Computed values

Q: What does r2SCAN+U give for Sr2BiCoO6 [P21/c]?
A: The density is 6.79 g/cm^3 and the ΔE vs. competing phases is 24 meV per atom.

Q: What does the study of adsorption in HSE06 (starting from r2SCAN's structures) give for a (010)-oriented surface of silver copper zinc chloride AgCuZnCl4 [No. 7]?
A: The HSE06 adsorption energy of CO is -0.69 eV.

Task: estimate the r2SCAN+rVV10 result for Sr4NTe2F [No. 99].
Answer: formation energy per atom -2.0 eV per atom

Q: What does our DFT code (PBEsol) give for ZrO2: monoclinic ZrO2 with 2 O, 1 Si and 1 H added, and 1 Zr removed, in charge state −1, structure 4a6c71?
A: The energy relative to the starting structure is -0.29 eV.

Task: estimate the r²SCAN result for Sc3RhO6 [R-3].
Answer: formation energy per atom -3.1 eV per atom

Q: What does r²SCAN give for a (100)-oriented surface of scandium ruthenium hydride ScRuH [No. 51]?
A: The WF is 4.4 eV.

Q: What does LDA give for the thorium copper phosphide ThCu2P2 [No. 164]?
A: The volume is 17 Å3/atom.
Experimentally, ThCu2P2 (P-3m1) has a volume of 18.18 Å³/atom (diffraction).

Task: estimate the VASP (PBEsol with hybrid band edges) result for Si_(1−x)Ge_x (x = 20%) doped with 10^19.15 cm⁻³ Ga and grown at 900 °C (remark: in holes, at the solubility limit).
Answer: log₁₀ of the upper limit on doping in cm⁻³ 19.80

Task: estimate the r²SCAN result for IrPS [No. 14].
Answer: formation energy per atom -0.7 eV per atom

Q: What does r²SCAN give for holmium oxide fluoride [No. 166]?
A: The volume is 13 Å3/atom.

Task: estimate the GGA-PBE result for a (11-20)-oriented surface of cesium tungsten phosphide Cs2W3P3 [No. 187].
Answer: WF 2.7 eV

Q: What does r²SCAN give for the barium titanium oxide Ba3TiO5 [No. 186]?
A: The magnetic moment is 0.0 μB per atom.

Q: What does r²SCAN give for lanthanum scandium oxide [No. 161]?
A: The volume is 13 Å3/atom.
Experiment gives LaScO3 (Pnma) a volume of 13.31 Å³/atom (diffraction).

Task: estimate the HSE result for CuPN2 [No. 166].
Answer: calculated lowest direct bandgap 2.03 eV

Q: What does HSE give for cubic perovskite lithium strontium hydride?
A: The calculated band gap Eg is 2.8 eV.

Q: What does r²SCAN give for a H interstitial defect (H_i) in thorium osmium silicide ThOsSi3 [No. 107]?
A: The H binding energy (one added atom) is -0.60 eV, the relaxation volume Ω_rel of an interstitial hydrogen atom is 3.8 Å³ and the ΔM_tot of the cell on adding one H atom is 0.00 μB.